First-principles data

We ran r2SCAN+U+rVV10 on Zn2VO(PO4)2 (No. 108) and found that its largest atomic moment is 0.72 μB, its magnetisation is 0.00 T and its lead of parallel spins over the best other order is -1 meV per magnetic atom. Measurements on it find an ordered moment of 0.66 μB (for V, 1.5 K, neutron powder diffraction). We ran r2SCAN on Mg5VO6 (R-3m) and found that its largest atomic moment is 2.07 μB and its lead of parallel spins over the best other order is -398 meV per magnetic atom. We ran r2SCAN+U on Ni7O8 (Fm-3m) and found that its largest atomic moment is 1.66 μB, its magnetisation is 0.00 T and its lead of parallel spins over the best other order is -107 meV per magnetic atom. We ran r2SCAN on CrTaO4 (No. 47) (remark: the magnetic order is undecided) and found that its largest atomic moment is 2.42 μB, its magnetisation is 0.52 T, its size of the spin polarisation at Fermi level is 77 % and its lead of parallel spins over the best other order is 1 meV per magnetic atom. We ran r2SCAN on MnFe6Ni (No. 187) and found that its largest atomic moment is 3.72 μB, its magnetisation is 1.58 T, its size of the spin polarisation at Fermi level is 52 % and its lead of parallel spins over the best other order is -13 meV per magnetic atom. When FeSi2B12 (Pnma) is calculated with r2SCAN, the largest atomic moment is 3.11 μB, the magnetisation is 0.00 T and the lead of parallel spins over the best other order is -18.5 meV per magnetic atom. When MgGe2VO6 (R-3) is calculated with r2SCAN+U, the largest atomic moment is 2.17 μB, the magnetisation is 0.00 T and the lead of parallel spins over the best other order is -233 meV per magnetic atom. When FeBSe3 (No. 164) is calculated with r2SCAN+rVV10 (remark: the magnetic order is undecided), the largest atomic moment is 1.86 μB, the magnetisation is 0.11 T and the size of the spin polarisation at Fermi level is 50 %. When Mn4OsIr2Ga (No. 139) is calculated with r2SCAN, the largest atomic moment is 3.52 μB, the magnetisation is 0.00 T, the size of the spin polarisation at Fermi level is 0.00 % and the lead of parallel spins over the best other order is -166 meV per magnetic atom. When Ni2Pd4Cu3 (No. 12) is calculated with r2SCAN, the largest atomic moment is 0.96 μB, the magnetisation is 0.23 T and the size of the spin polarisation at Fermi level is 63 %. We ran r2SCAN on KSr5Ti4TaVN12 (No. 99) and found that its largest atomic moment is 0.43 μB, its magnetisation is 0.00 T, its size of the spin polarisation at Fermi level is 0.00 % and its lead of parallel spins over the best other order is -50 meV per magnetic atom. When MoO2Cl (No. 8) is calculated with r2SCAN+rVV10 (remark: the magnetic order is undecided), the largest atomic moment is 0.10 μB, the magnetisation is 0.05 T and the size of the spin polarisation at Fermi level is 19 %. When FeRuPd2 (No. 139) is calculated with r2SCAN, the largest atomic moment is 3.39 μB, the magnetisation is 1.21 T, the size of the spin polarisation at Fermi level is 59 % and the lead of parallel spins over the best other order is 42 meV per magnetic atom. When Fe2SBr2 (C2/m) is calculated with r2SCAN+rVV10, the largest atomic moment is 3.34 μB, the magnetisation is 0.00 T, the size of the spin polarisation at Fermi level is 21 % and the lead of parallel spins over the best other order is -117 meV per magnetic atom. We ran r2SCAN+rVV10 on MnRu2Se5 (No. 4) and found that its largest atomic moment is 4.26 μB, its magnetisation is 0.00 T and its lead of parallel spins over the best other order is -192 meV per magnetic atom. We ran r2SCAN+rVV10 on MgCoSb2 (No. 143) and found that its largest atomic moment is 1.98 μB and its size of the spin polarisation at Fermi level is 32 %. When Co18Ni8Sn (No. 229) is calculated with r2SCAN, the largest atomic moment is 2.09 μB, the magnetisation is 1.53 T, the size of the spin polarisation at Fermi level is 64 % and the lead of parallel spins over the best other order is 60 meV per magnetic atom. When Co3Au2O6 (No. 164) is calculated with r2SCAN+U, the largest atomic moment is 0.20 μB, the magnetisation is 0.04 T, the size of the spin polarisation at Fermi level is 8 % and the lead of parallel spins over the best other order is 7.3 meV per magnetic atom. We ran r2SCAN+U+rVV10 on SnVO2 (P-3) (remark: the magnetic order is undecided) and found that its largest atomic moment is 1.53 μB, its magnetisation is 0.33 T, its size of the spin polarisation at Fermi level is 66 % and its lead of parallel spins over the best other order is 0.0 meV per magnetic atom. When HfFeCu2 (Pmmn) is calculated with r2SCAN, the largest atomic moment is 2.33 μB, the magnetisation is 0.37 T, the size of the spin polarisation at Fermi level is 16 % and the lead of parallel spins over the best other order is 16 meV per magnetic atom. When Mg3Ta2N4 (P-3m1) is calculated with r2SCAN (remark: the magnetic order is undecided), the largest atomic moment is 0.26 μB, the magnetisation is 0.14 T, the size of the spin polarisation at Fermi level is 44 % and the lead of parallel spins over the best other order is 0.0 meV per magnetic atom. When La2MnN2 (No. 139) is calculated with r2SCAN, the largest atomic moment is 3.13 μB, the magnetisation is 0.00 T, the size of the spin polarisation at Fermi level is 0.00 % and the lead of parallel spins over the best other order is -12 meV per magnetic atom. When RuIrTaSe6 (No. 31) is calculated with r2SCAN+rVV10 (remark: the magnetic order is undecided), the largest atomic moment is 0.21 μB, the magnetisation is 0.02 T, the size of the spin polarisation at Fermi level is 11 % and the lead of parallel spins over the best other order is 0.0 meV per magnetic atom. When Sc2FeCoRu2Sb2 (No. 115) is calculated with r2SCAN, the largest atomic moment is 1.36 μB, the magnetisation is 0.00 T, the size of the spin polarisation at Fermi level is 0.00 % and the lead of parallel spins over the best other order is -16 meV per magnetic atom. We ran r2SCAN+U on Ni3VO5 (C2/m) and found that its largest atomic moment is 1.69 μB, its magnetisation is 0.00 T and its lead of parallel spins over the best other order is -53 meV per magnetic atom. We ran r2SCANh on BaCrRuH6 (No. 9) and found that its largest atomic moment is 2.80 μB, its magnetisation is 0.00 T and its lead of parallel spins over the best other order is -33 meV per magnetic atom. When Hf5Fe2Cu (P4/mmm) is calculated with r2SCAN, the largest atomic moment is 1.03 μB, the magnetisation is 0.00 T, the size of the spin polarisation at Fermi level is 0.00 % and the lead of parallel spins over the best other order is -16 meV per magnetic atom. We ran r2SCAN on MgHfZn2 (No. 166) (remark: the magnetic order is undecided) and found that its largest atomic moment is 0.65 μB, its magnetisation is 0.00 T, its size of the spin polarisation at Fermi level is 0.00 % and its lead of parallel spins over the best other order is -1 meV per magnetic atom. We ran r2SCAN on TiCrGe (P-62m) and found that its largest atomic moment is 2.46 μB, its magnetisation is 0.45 T, its size of the spin polarisation at Fermi level is 6 % and its lead of parallel spins over the best other order is 145.6 meV per magnetic atom. We ran r2SCAN on MgHf3Mo (No. 221) and found that its largest atomic moment is 0.68 μB, its magnetisation is 0.07 T, its size of the spin polarisation at Fermi level is 12 % and its lead of parallel spins over the best other order is 5 meV per magnetic atom. When LiVF3 (No. 161) is calculated with r2SCAN+U, the largest atomic moment is 2.28 μB, the magnetisation is 0.64 T and the lead of parallel spins over the best other order is 1 meV per magnetic atom. We ran r2SCAN+U+rVV10 on KMn3O6 (No. 63) and found that its largest atomic moment is 3.36 μB, its magnetisation is 0.00 T and its lead of parallel spins over the best other order is -10 meV per magnetic atom.